{"formula": "Al2GaInN4", "sg": "P-42m", "xc": "DFT (PBEsol)", "remark": "without LO-TO splitting", "ω_max(Γ) [1/cm]": 667}
{"formula": "InAuBaAs2", "sg": "P3m1", "case": "+3% uniaxial strain parallel to [0001]", "xc": "DFT (PBEsol)", "remark": "without LO-TO splitting", "ω_max(Γ) [1/cm]": 191}
{"formula": "β1-Ni3Si", "case": "+2.4% (111) biaxial strain", "xc": "PET-OMat-S (machine-learned potential)", "remark": "without LO-TO splitting", "ω_max(Γ) [1/cm]": 308}
{"formula": "SiO2", "sg": "P3121", "xc": "DFT (PBE)", "remark": "without LO-TO splitting", "ω_max(Γ) [1/cm]": 1139, "measured": "highest zone-centre phonon = 1157 cm⁻¹ (1.5 K, infrared reflectivity fit)"}
{"formula": "In2O", "sg": "Pn-3m", "xc": "AM05", "remark": "without LO-TO splitting", "ω_max(Γ) [1/cm]": 319}
{"formula": "SiMoN2", "sg": "P4/mmm", "xc": "PET-OMAD-S (machine-learned potential)", "remark": "without LO-TO splitting", "ω_max(Γ) [1/cm]": 500}
{"formula": "VTa2N3", "sg": "P-6m2", "xc": "SevenNet-0 (machine-learned potential)", "remark": "without LO-TO splitting", "ω_max(Γ) [1/cm]": 561}
{"formula": "AlYN2", "sg": "P-6m2", "xc": "DFT (PBEsol)", "remark": "without LO-TO splitting", "ω_max(Γ) [1/cm]": 651}
{"formula": "SrO2", "sg": "I4/mmm", "xc": "DFT (PBEsol)", "remark": "without LO-TO splitting", "ω_max(Γ) [1/cm]": 936, "measured": "highest zone-centre phonon = 865 cm⁻¹ (powder, Raman)"}
{"formula": "NiO", "sg": "P42/mmc", "xc": "DFT (PBEsol)", "remark": "without LO-TO splitting", "ω_max(Γ) [1/cm]": 671, "measured": "NiO (R-3m): highest zone-centre phonon = 398.6 cm⁻¹ (295 K, infrared reflectivity)"}
{"formula": "AlInSb2", "sg": "R3m", "xc": "PET-OMat-S (machine-learned potential)", "remark": "without LO-TO splitting", "ω_max(Γ) [1/cm]": 295}
{"formula": "CoFe8Mn3", "sg": "R32", "xc": "MEAM (force field)", "remark": "without LO-TO splitting", "ω_max(Γ) [1/cm]": 269}
{"formula": "AlGa2NAs2", "sg": "P3m1", "xc": "DFT (PBEsol)", "remark": "without LO-TO splitting", "ω_max(Γ) [1/cm]": 670}
{"formula": "CeB6", "sg": "Pm-3m", "xc": "DFT (PBEsol)", "remark": "without LO-TO splitting", "ω_max(Γ) [1/cm]": 1343, "measured": "highest zone-centre phonon = 1271 cm⁻¹ (single crystal, 300 K, Raman scattering)"}
{"formula": "CsPbIF2", "sg": "P4/mmm", "xc": "DFT (PBE)", "remark": "without LO-TO splitting", "ω_max(Γ) [1/cm]": 109}
{"formula": "6H-ZnS", "case": "-1.5% uniaxial strain parallel to [0001]", "xc": "DFT (PBE)", "remark": "without LO-TO splitting", "ω_max(Γ) [1/cm]": 330, "measured": "unstrained ZnS (F-43m): highest zone-centre phonon = 278 cm⁻¹ (at 16 K, by Raman scattering)"}
{"formula": "half-Heusler ZnLiN", "case": "-0.8% (110) biaxial strain", "xc": "DFT (PBEsol)", "remark": "without LO-TO splitting", "ω_max(Γ) [1/cm]": 498}
{"formula": "W3MoO12", "sg": "P4", "case": "-2% biaxial strain in the (100) plane", "xc": "DFT (PBEsol)", "remark": "without LO-TO splitting", "ω_max(Γ) [1/cm]": 1063}
{"formula": "MnSc2O3S", "sg": "P-6m2", "xc": "PET-OMat-S (machine-learned potential)", "remark": "doubtful: it relaxed to a cell whose proportions differ from the given one's by over 8%; without LO-TO splitting", "ω_max(Γ) [1/cm]": 508}
{"formula": "WHfO5", "sg": "Pmn21", "xc": "PET-OMat-S (machine-learned potential)", "remark": "without LO-TO splitting", "ω_max(Γ) [1/cm]": 921}
{"formula": "rutile TiO2", "sg": "P42/mnm", "case": "-3% biaxial strain in the (100) plane", "xc": "rigid-ion Morse (force field)", "remark": "without LO-TO splitting", "ω_max(Γ) [1/cm]": 918, "measured": "unstrained TiO2 (rutile, P42/mnm): highest zone-centre phonon = 826 cm⁻¹ (Raman)"}
{"formula": "Ir6TaScB", "sg": "F-43m", "xc": "MACE-MPA-0 (machine-learned potential)", "remark": "without LO-TO splitting", "ω_max(Γ) [1/cm]": 687}
{"formula": "AuAg12In3", "sg": "Pmmm", "xc": "PET-OMAD-S (machine-learned potential)", "remark": "without LO-TO splitting", "ω_max(Γ) [1/cm]": 161}
{"formula": "SnPbSe2", "sg": "R-3m", "case": "-3.6% biaxial strain in the (10-10) plane, other dimensions held", "xc": "DFT (PBEsol)", "remark": "without LO-TO splitting", "ω_max(Γ) [1/cm]": 158}